Calculated properties

With r2SCAN+rVV10, we obtain for Cr$_{2}$K$_{2}$AsSe$_{6}$ in C2/m, #12 a net magnetic moment μ of 0.45 μB/atom.

Calculations on WCuO$_{4}$ in P-1, #2 with r2SCAN meta-GGA yield a rigidity modulus of 28.0 GPa, an E-modulus of 74.7 GPa, a ν of 0.33, a mass density of 6.07 g/cm³, a B of 56.2 GPa and an A$_{U}$ of 5.7. Experimentally, WCuO4 (distorted wolframite, P-1) has a density of 7.79 g/cm³ (single crystal, X-ray density, X-ray diffraction). Experimentally, WCuO4 (triclinic cuproscheelite, P-1) has a bulk modulus of 139 GPa (high-pressure powder x-ray diffraction).

With r2SCAN meta-GGA, we obtain for Ca3CuIn3Ge2 in P-62m a volume-normalized absorption cross section of a small nanosphere in water (400–700 nm) of 14 μm²/μm³ and a volume-normalized absorption cross section of a small nanosphere in water (700–1350 nm) of 3.9 μm²/μm³.

With r2SCAN+rVV10, we obtain for CrKP$_{2}$Se$_{3}$S$_{4}$ in C2, #5 a minimum phosphorus–sulfur bond distance d$_{min}$ of 2.01 Å, a minimum phosphorus–selenium bond distance d$_{min}$ of 2.19 Å, a minimum chromium–sulfur bond distance d$_{min}$ of 2.43 Å and a minimum potassium–sulfur bond distance d$_{min}$ of 3.36 Å.

Calculations on Nb$_{2}$Cs$_{3}$I$_{9}$ in P6$_{3}$/mmc, #194 with r2SCAN+rVV10 yield a mean Bader atomic volume of cesium of 39.3 Å^3, a mean Bader atomic volume of niobium of 15.6 Å^3 and a mean Bader atomic volume of iodine of 46.7 Å^3.

Calculations on Ga$_{4}$Ni$_{5}$V in P4/mmm, #123 with r2SCAN meta-GGA yield an atomic volume of 12.0 A^3/atom.

Calculations on TiV4Al in Cmmm with r2SCAN meta-GGA (remark: With all its spins parallel, the crystal lies 29 meV per spin above this order in r2SCAN, which is far less than in the model. So its spins don't follow the model, and none of these values can be relied on) yield a Curie-Weiss temperature θ$_{CW}$ of -671 K.

With HSE06 hybrid DFT, we obtain for Zr$_{2}$BaO$_{5}$ in C2/m, #12 a calculated min. direct gap of 5.00 eV and a calculated band gap with SOC of 4.66 eV.

Calculations on InNiTlCl$_{6}$ in P312, #149 with HSE06 hybrid DFT yield a calculated energy gap of 3.82 eV.

Calculations on Hf2Ti4Sn3C3 in C2/c with r2SCAN meta-GGA yield a N(E$_{F}$) with SOC of 0.42 per eV per atom.

Calculations on Sn$_{3}$Ba$_{2}$S$_{8}$ in C2/m, #12 with r2SCAN+rVV10 yield a stiffness coefficient c$_{46}$ of -0.9 GPa.

With r2SCAN meta-GGA, we obtain for SrPt3Ag2 in P6/mmm a worst-axis ρ$_{0λ}$ of 22.5 ×10⁻¹⁶ Ω m².